Calculations on Mn substituting for Mg in Mg2VBr6 in P-31m (1 in 6) with r²SCAN yield a calculated widest gap near the Fermi level of 2.078 eV and a calculated gap between filled and empty levels of 2.078 eV.
Calculations on Li_i× in ZnCd3Te4 in P-43m (32-site supercell) with PBE+D3(BJ) yield a calculated widest gap near the Fermi level of 0.969 eV and a calculated gap between filled and empty levels of 0.000 eV.
Calculations on PbSnO2 in I-4m2 with HSE06 yield a calculated widest gap near the Fermi level of 1.170 eV and a calculated gap between filled and empty levels of 1.170 eV.
With rSCAN, we obtain for HZO in P-4m2 a calculated widest gap near the Fermi level of 4.771 eV and a calculated gap between filled and empty levels of 4.771 eV.
With GGA-PBEsol, we obtain for Sn_Si× (site 1 of 5) in SnSi5C6 in P3m1 (48-site supercell) a calculated widest gap near the Fermi level of 0.629 eV and a calculated gap between filled and empty levels of 0.629 eV.
Calculations on Si_Ge× (site 1 of 2) in Ge3Si7 in Imm2 (30-site supercell) with r2SCAN+rVV10 yield a calculated widest gap near the Fermi level of 0.794 eV and a calculated gap between filled and empty levels of 0.794 eV. Measurements on Si0.70Ge0.30 (alloy, amorphous) find an optical gap of 1.5 eV (film, hydrogenated (a-Si1-xGex:H)).
With PBEsol+D3(BJ), we obtain for Vac_N× in lithium magnesium nitride in Pnma (24-site supercell) (remark: doubtful: the moment doesn't fit the electron count, so bands are partly filled on this k-mesh) a calculated widest gap near the Fermi level of 1.127 eV and a calculated gap between filled and empty levels of 0.000 eV. When undoped LiMgN (alloy, Fm-3m) is measured, the band gap is 3.3 eV.
Calculations on Cd2YBiO4Br2 in Pm with PBE0@PBE yield a calculated widest gap near the Fermi level of 4.695 eV and a calculated gap between filled and empty levels of 4.695 eV.
Calculations on N_O (site 4 of 5) in lanthanum metaphosphate in C222_1 (on 1 of 18 sublattice sites) with GGA-PBEsol yield a calculated widest gap near the Fermi level of 3.993 eV and a calculated gap between filled and empty levels of 0.588 eV.
With GGA-PBE, we obtain for F_O (site 1 of 2) in Rb3TaO8 in I-42m (on 1 of 16 sublattice sites) a calculated widest gap near the Fermi level of 2.820 eV and a calculated gap between filled and empty levels of 0.585 eV.
With HSE06@PBE, we obtain for Ga3P2Sb in I-4m2 a calculated widest gap near the Fermi level of 1.153 eV and a calculated gap between filled and empty levels of 1.153 eV. Experimentally, Ga3P2Sb (alloy, F-43m) has a band gap of 1.65 eV (film).
Calculations on Mg2Zn3O5 in Imm2 with HSE06+D4 yield a calculated widest gap near the Fermi level of 3.225 eV and a calculated gap between filled and empty levels of 3.225 eV. Experiment gives Zn0.6Mg0.4O (alloy, wurtzite, P63mc) an optical gap of 4.35 eV (film, 298 K, direct-gap plot, excitonic edge, barrier layer, optical transmittance).
With HSE06@PBE, we obtain for Zn5SSe4 in Cm a calculated widest gap near the Fermi level of 2.189 eV and a calculated gap between filled and empty levels of 2.189 eV. Experimentally, ZnS0.2Se0.8 (P63mc) has a band gap of 2.84 eV (nanostructure, UV-vis absorption edge).
Calculations on Vac_O× in quartz (silicon dioxide) in P3_121 (27-site supercell) with HSE06@PBE yield a calculated widest gap near the Fermi level of 6.964 eV and a calculated gap between filled and empty levels of 6.964 eV. As measured, undoped SiO2 (quartz, P3121) has a band gap of 9.0 eV (approximate).
With r²SCAN, we obtain for W4Se5Te3 in P3m1 a calculated widest gap near the Fermi level of 0.727 eV and a calculated gap between filled and empty levels of 0.727 eV.
With GGA-PBEsol, we obtain for Sb substituting for Se (next to 6 Pb) in Pb3CdSe2Te2 in R3m (12.5% Sb) (remark: doubtful: the moment doesn't fit the electron count, so bands are partly filled on this k-mesh) a calculated widest gap near the Fermi level of 0.323 eV and a calculated gap between filled and empty levels of 0.000 eV.
With r²SCAN, we obtain for Hf4SnGeSi2O16 in P-4m2 a calculated widest gap near the Fermi level of 4.381 eV and a calculated gap between filled and empty levels of 4.381 eV.
Calculations on Vac_K× (9-fold site) in potassium phosphide in P6_3/mmc (24-site supercell) with GGA-PBE yield a calculated widest gap near the Fermi level of 0.515 eV and a calculated gap between filled and empty levels of 0.000 eV.
With r²SCAN, we obtain for Vac_Y× in xenotime yttrium orthophosphate in I4_1/amd (36-site supercell) a calculated widest gap near the Fermi level of 5.840 eV and a calculated gap between filled and empty levels of 0.000 eV. In experiments on undoped YPO4 (I41/amd), the band gap is 8.1 eV.
Calculations on SnP2O6 in R3 with PBEsol+D3(BJ) yield a calculated widest gap near the Fermi level of 1.995 eV and a calculated gap between filled and empty levels of 1.510 eV.
With GGA-PBE, we obtain for O_i× in CuAu-ordered GaAlN2 (32-site supercell) a calculated widest gap near the Fermi level of 2.279 eV and a calculated gap between filled and empty levels of 2.279 eV.
Calculations on BeZn3O4 in I-42m with GGA-PBE yield a calculated widest gap near the Fermi level of 1.783 eV and a calculated gap between filled and empty levels of 1.783 eV.
With GGA-PBE, we obtain for Cs6CdZnBr10 in I-42m a calculated widest gap near the Fermi level of 3.253 eV and a calculated gap between filled and empty levels of 3.253 eV.
With GGA-PBEsol, we obtain for Ga_Mg (site 2 of 2) in CdMg3O4 in P-4m2 (on 1 of 12 sublattice sites) a calculated widest gap near the Fermi level of 1.450 eV and a calculated gap between filled and empty levels of 0.000 eV.